Simulation summary

When CdZnS<sub>2</sub> (space group R3m) (+2.25% [11-20]/[1-100] shear strain) is calculated with PBE (remark: doubtful: the differences between the cells may be largely numerical noise or rounding), the electron effective mass is 0.14 m₀. We ran LDA on tetragonal yttrium oxychloride (space group P4/nmm) (+1.12% [001]/[100] shear strain) (remark: without LO-TO splitting) and found that its ω<sub>max</sub>(Γ) is 536 cm^-1. When In<sub>3</sub>Al<sub>2</sub>As<sub>5</sub> (space group Cm) (-1.5% (100) biaxial strain) is calculated with PBE, the average volume per atom is 26 Å³ per atom. As measured, HfSiO4 (I41/amd) has a volume of 10.73 Å³/atom (diffraction). When hafnium silicate (space group P-6m2) is calculated with r²SCAN, the average volume per atom is 23 Å³ per atom.